| Compound | Symmetry | Case | Functional | Remark | Result | experiment |
|---|---|---|---|---|---|---|
| CdZnSe2 | R3m | +4.5% biaxial strain in the (0001) plane, other dimensions held | PBE+D3(BJ) | - | computed Eg (direct) 0.623 eV | unstrained CdZnSe2 (alloy, F-43m): band gap 2.1 eV (experimental value quoted from Adachi's 2009 compilation) |
| wurtzite gallium mononitride | - | -0.5% equibiaxial strain in (0001) | HSE06@PBE | - | computed Eg (direct) 3.244 eV | unstrained GaN (P63mc): band gap 3.45 eV (298 K, direct) |
| HfVW2Si4 | Pmm2 | on the lattice of HfTiW2Si4 | PBE | - | computed band gap Eg 0.00 eV | - |
| Ru3O | P-31c, trigonal | - | PET-OMAD-S (machine-learned potential) | - | Voigt–Reuss–Hill shear modulus 125.2 GPa; Young's modulus E in the Hill approximation 325.6 GPa; elastic stiffness coefficient c11 533.7 GPa; elastic stiffness coefficient c12 191.6 GPa; elastic stiffness coefficient c13 156.6 GPa; elastic stiffness coefficient c33 404.6 GPa | - |
| La2Y2Lu2O9 | P3m1, trigonal | under uniaxial strain of +2.4% in the [0001] direction, other dimensions fixed | WC | - | computed band gap Eg 3.48 eV | - |
| ordered Hf0.5Ti0.5O2 | Pc, monoclinic | - | PBEsol | - | formation enthalpy -3.40 eV per atom | HfTiO4 (orthorhombic alpha-PbO2 type, disordered, Pbcn): formation enthalpy -2034 kJ/mol (powder, 298 K, oxide-melt solution calorimetry with tabulated oxide enthalpies) |
| ordered MoS1.5Se0.5 | R3m, rhombohedral | - | PET-OMat-S (machine-learned potential) | doubtful: it includes the strain energy of another functional's geometry | formation enthalpy -0.81 eV per atom | - |
| rutile tin(IV) oxide | - | under uniaxial strain of +1.5% in the [001] direction | rigid-ion Morse (force field) | - | mean atomic volume 12.0 Å^3/atom | unstrained SnO2 (P42/mnm): volume 11.92 Å³/atom (diffraction) |
| high-temperature V3O5 | C2/c | -3% biaxial strain in the (001) plane | PBEsol | - | a-axis length 9.674 Å; length of lattice vector b 4.769 Å; lattice constant c 7.162 Å; density 5.014 g/cm³; average nearest-neighbour interatomic distance 1.896 Å; minimum first-shell distance around O 1.831 Å | unstrained V3O5 (Magnéli phase, P2/c): density 4.76 g/cm³ |
| delta1-molybdenum mononitride | - | - | PBE | - | density of states within about 0.2 eV of the Fermi energy 0.562 states/eV per atom; average Fermi velocity 6.115 10⁵ m/s | - |
| CsCl-type caesium auride | - | - | SevenNet-l3i5+D3(BJ) (machine-learned potential) | without LO-TO splitting | top zone-centre optical mode 60 1/cm | - |
| AuGa2 | Fm-3m | - | PET-MAD-S 1.6 (machine-learned potential) | - | mean atomic volume 18.8 Å^3/atom | volume 18.57 Å³/atom (diffraction) |
| fluorite titanium(IV) oxide | - | - | GW (G₀W₀@LDA) | - | computed Eg (direct) 2.952 eV | TiO2 (anatase, I41/amd): smallest direct gap 3.5 eV |
| silver(I) sulfide (Ag2S) | Cmcm, orthorhombic | -1.6% equibiaxial strain in (001) | PET-MAD-S 1.6 (machine-learned potential) | - | mean atomic volume 20.2 Å^3/atom | unstrained Ag2S (P21/c): volume 18.90 Å³/atom (diffraction) |
| PdPt3SiGe3 | Pm, monoclinic | +1.6% equibiaxial strain in (010) | PBE | - | density of states within about 0.2 eV of the Fermi energy 0.281 states/eV per atom; energy relative to the unstrained structure 4.922 meV per atom; avg. in-plane stress (+ = tension) 2.735 GPa | - |
| Ni3Sn2Bi2 | C2/m, monoclinic | - | PBEsol | - | mean atomic volume 18.9 Å^3/atom | - |
| NiCuSn3 | P3m1, trigonal | - | BLYP | - | mean atomic volume 22.7 Å^3/atom | - |
| WNbMo2 | P2/m, monoclinic | - | PBEsol | - | density of states within about 0.2 eV of the Fermi energy 0.453 states/eV per atom; average Fermi velocity 7.350 10⁵ m/s | - |
| ordered Cd0.5Zn0.5S0.5Se0.5 | P3m1, trigonal | - | PBE | - | a-axis length 4.085 Å; lattice constant c 6.820 Å; density 4.867 g/cm³; average nearest-neighbour interatomic distance 2.482 Å; minimum first-shell distance around Zn 2.453 Å; maximum first-shell bond length around zinc 2.474 Å | - |
| trigonal tellurium | - | under uniaxial strain of -2.25% in the [11-20] direction, other dimensions fixed | r²SCAN | - | computed Eg (direct) 0.439 eV | unstrained Te (P3121): band gap 0.34 eV (crystalline Te) |
| ordered LiTa0.5Nb0.5O3 | R3, rhombohedral | +2.25% equibiaxial strain in (10-10) | MACE-MPA-0 (machine-learned potential) | - | mean atomic volume 12.1 Å^3/atom | - |
| polar orthorhombic zirconium oxide | - | under uniaxial strain of +1.6% in the [001] direction | PBE | - | lowest zone-center optical phonon frequency (negative if imaginary) 114.7 1/cm; mean high-frequency relative permittivity 5.458; orientationally averaged refractive index in the long-wavelength limit 2.336 | unstrained ZrO2 (phase not stated): electronic permittivity 4.8 (from refractive index squared), refractive index 2.05 |
| zinc(II) chloride (ZnCl2) | - | two-dimensional structure | rSCAN | - | electron affinity (EA) 2.89 eV | - |
| ordered In0.5Al1.5O3 | Cm, monoclinic | ε_biax = +1% in the (001) plane, all other strains zero | PBE | - | average nearest-neighbour interatomic distance 1.841 Å; minimum first-shell distance around O 1.760 Å; maximum first-shell bond length around oxygen 2.214 Å | - |
| NbMo3S8 | Pm, monoclinic | - | PBE+D3(BJ) | - | ⟨d⟩ from the S site to its 3 NNs 2.434 Å | - |
| manganese dichloride (MnCl2) | C2/m, monoclinic | - | rev-vdW-DF2 | doubtful | me* 2.26 m0 | - |
| zinc-blende CdTe | F-43m | - | LDA | - | Voigt–Reuss–Hill shear modulus 12.86 GPa; Young's modulus E in the Hill approximation 35.48 GPa; elastic stiffness coefficient c11 70.34 GPa; elastic stiffness coefficient c12 33.37 GPa; elastic stiffness coefficient c13 44.10 GPa; elastic stiffness coefficient c33 59.34 GPa | shear modulus 14.2 GPa, Young's modulus 37 GPa (zincblende), C11 53.5 GPa (cubic), C12 36.8 GPa (cubic, single crystal) |
| ordered Ga1.5Al0.5NP | Cm, monoclinic | under uniaxial strain of -0.8% in the [010] direction | PBEsol | - | density of states within about 0.2 eV of the Fermi energy 0.041 states/eV per atom; energy relative to the unstrained structure 0.603 meV per atom; uniaxial stress (tension positive) -1.465 GPa | - |
| K4MgMn3F12 | Im-3m, cubic | - | PBE+U | - | mean atomic volume 14.9 Å^3/atom | - |
| ordered In0.25Ga0.25Al0.5P | Pm, monoclinic | under uniaxial strain of -0.75% in the [010] direction | r²SCAN | - | mh* (harmonic average over directions) 0.399 m0; energy relative to the unstrained structure 0.515 meV per atom; uniaxial stress (tension positive) -0.981 GPa | - |
| InGa4As2Sb3 | R3m | +2% biaxial strain in the (0001) plane | PBEsol | - | density of states within about 0.2 eV of the Fermi energy 0.036 states/eV per atom; energy relative to the unstrained structure 7.593 meV per atom; avg. in-plane stress (+ = tension) 2.228 GPa | - |
| RbNa5S6 | Amm2, orthorhombic | +1.5% equibiaxial strain in (010) | PET-OMat-S+D3(BJ) (machine-learned potential) | - | mean atomic volume 24.0 Å^3/atom | - |